IrLa2Si (I4_1md, No. 109); r2SCAN with spin-orbit coupling; Fermi-surface-averaged spin splitting in r²SCAN: 80 meV
TaSi2 (Cmcm, No. 63); r2SCAN+rVV10; calculated E_gap: 0.0 eV; vs measured: TaSi2 (P6422): band gap 0 eV (a metal, no gap)
LuSeF (P4/nmm, No. 129); r2SCAN; electronic dielectric permittivity ε_el (r2SCAN meta-GGA): 6.23
Li2GeSe2S (Cmc21); r2SCAN+rVV10; heat of formation: -0.9 eV atom⁻¹